kesterite CZGeS [I-4, tetragonal], temperature: 300, doping: 20 | a constant relaxation time in r2SCAN with spin-orbit coupling | constant-relaxation-time thermoelectric power for 10²⁰ electrons/cm³ at 300 K -88 μV/K | Seebeck coefficient at 300 K and a hole concentration of 10²⁰ cm⁻³ in the constant relaxation time approximation 200 μV/K
rhombohedral common salt [R3m, rhombohedral] | DFT (LDA) | ρ 1.54 g/cc; vs expt.: NaCl (face-centred cubic, Fm-3m): density = 2.16 g/cm³
Pd4Pt3Cu4 [Immm] | DFT (r2SCAN) | V/N 13.9 Å3/atom
Ca16Pd3SnO24 [P2/m] | DFT (r2SCAN) | ΔEf -2.54 eV per atom
rhombohedral indium trifluoride [R-3c, rhombohedral] | r2SCAN+rVV10 | V/N 14.0 Å3/atom; vs expt.: volume = 15.19 Å³/atom (diffraction)
orthorhombic BaZn2Sb2 [Pnma, orthorhombic] | DFT (PBE) | magnetization M 0.00 μB/atom
trigonal RaBa2Sb2 [P-3m1, trigonal], temperature: 300, doping: 20 | scattering in proportion to the density of states in r2SCAN with spin-orbit coupling | S (n-type, 10²⁰ cm⁻³, 300 K, τ ∝ 1/DOS) -52 μV/K | Seebeck coefficient at 300 K and a hole concentration of 10²⁰ cm⁻³ (scattering rate proportional to the DOS) 25 μV/K
cubic BaRhBi [P213, cubic] | r2SCAN+rVV10 | ρ 8.13 g/cc | energy above the lowest-energy combination of other phases 104 meV atom⁻¹ | cohesive energy per atom 4.17 eV per atom | N(EF) 0.25 per eV per atom
cubic ordered CsI0.25Br0.75 [Pm-3m, cubic] | DFT (PBE) | ρ 3.50 g/cc | energy above the lowest-energy combination of other phases 11 meV atom⁻¹ | cohesive energy per atom 2.78 eV per atom
monoclinic CuH2F4 [P21/c, monoclinic] | r2SCAN+rVV10 | theoretical minimum direct band gap 1.37 eV
hexagonal Hf5Bi3N [P63/mcm, hexagonal] | DFT (r2SCAN) | ΔEf -0.44 eV per atom
tetragonal LaNi2Sn2 [I4/mmm, tetragonal] | DFT (r2SCAN) | V/N 20.3 Å3/atom
tetragonal Mn4CdZn2Al [I4/mmm, tetragonal] | DFT (r2SCAN) (remark: the magnetic order is undecided) | maximum local magnetic moment 3.80 Bohr magnetons | μ0M 0.00 T | absolute value of the spin polarization at EF 0.0 % | min(E_non-FM) − EFM -3 meV per magnetic atom
orthorhombic Ca5Y2Ge2Si8 [Amm2, orthorhombic] | DFT (r2SCAN) | magnetization M 0.03 μB/atom
tetragonal Sr2CaCd [P4/mmm, tetragonal] | DFT (r2SCAN) | ρ 3.30 g/cc | cohesive energy per atom 1.86 eV per atom | N(EF) 1.01 per eV per atom
Li3Be2Ga2F13 [P3] | DFT (r2SCAN) | ρ 3.03 g/cc | energy above the lowest-energy combination of other phases 61 meV atom⁻¹ | cohesive energy per atom 4.59 eV per atom
orthorhombic silver tetrachloropalladate(II) [Cmce, orthorhombic] | hybrid DFT (HSE06) | ΔEf -0.64 eV per atom
cubic LiCu4FeO8 [F-43m, cubic] | DFT (r2SCAN) | ΔEf -1.00 eV per atom
trigonal Ce3AcTe2F8 [P3m1, trigonal] | r2SCAN+U | ρ 6.85 g/cc | energy above the lowest-energy combination of other phases -3 meV atom⁻¹
Li5Fe3F12 [P1] | r2SCAN+U | ρ 3.53 g/cc | energy above the lowest-energy combination of other phases 35 meV atom⁻¹
orthorhombic Rb2PtTe2 [Immm, orthorhombic] | r2SCAN+rVV10 | V/N 34.3 Å3/atom
cubic Ti2MoAl [Fm-3m, cubic] | DFT (r2SCAN) | V/N 15.9 Å3/atom
orthorhombic La2InSi2 [Pbam, orthorhombic] | DFT (r2SCAN) | ρ 5.81 g/cc | energy above the lowest-energy combination of other phases -20 meV atom⁻¹ | cohesive energy per atom 4.69 eV per atom | N(EF) 0.36 per eV per atom
monoclinic Mo2SbS2 [P21/m, monoclinic] | DFT (PBE) | V/N 19.4 Å3/atom; vs expt.: volume = 18.68 Å³/atom (diffraction)
orthorhombic Ba3RhO5 [Immm, orthorhombic] | DFT (r2SCAN) (remark: the magnetic order is undecided) | magnetization M 0.11 μB/atom
triclinic Na3Al(BO3)2 [P-1, triclinic] | hybrid DFT (HSE06) | theoretical minimum direct band gap 5.47 eV
hexagonal actinium(III) bromide [P63/mmc, hexagonal] | r2SCAN+D4 | ρ 4.75 g/cc | energy above the lowest-energy combination of other phases 220 meV atom⁻¹; vs expt.: AcBr3 (P63/m): density = 5.85 g/cm³ (printed as specific gravity)
LiAgMg2F6 [Immm] | hybrid DFT (HSE06) | theoretical minimum direct band gap 4.67 eV
rhombohedral LiCr3O8 [R3, rhombohedral] | DFT (r2SCAN) | ρ 3.24 g/cc | energy above the lowest-energy combination of other phases 71 meV atom⁻¹ | cohesive energy per atom 4.85 eV per atom
tetragonal Eu3Cr2O7 [I4/mmm, tetragonal] | DFT (r2SCAN) | ρ 7.75 g/cc | energy above the lowest-energy combination of other phases 14 meV atom⁻¹ | cohesive energy per atom 5.73 eV per atom | N(EF) 1.17 per eV per atom
hexagonal Sc3Ru2Si3 [P63/mcm, hexagonal] | DFT (r2SCAN) (remark: the magnetic order is undecided) | magnetization M 0.00 μB/atom
orthorhombic Rb2FeO3 [Ama2, orthorhombic] | r2SCAN+U | ρ 3.98 g/cc | energy above the lowest-energy combination of other phases 57 meV atom⁻¹